Simulation summary

hexagonal K3Sb by PBE (remark: doubtful) => harmonic mean of the directional hole effective masses 1.481 mₑ
La3Tl (space group Pm-3m) by PBEsol => V/N 30.7 Å^3/atom; vs observed: volume 32.39 Å³/atom (diffraction)
YPt2SnP (space group P4/nmm) by LDA => average DOS within approximately ±0.2 eV of the Fermi level 0.424 states/eV per atom
HgNCl (space group P21/c), at 4 GPa by HSE06@PBE => computed E_gap 1.57 eV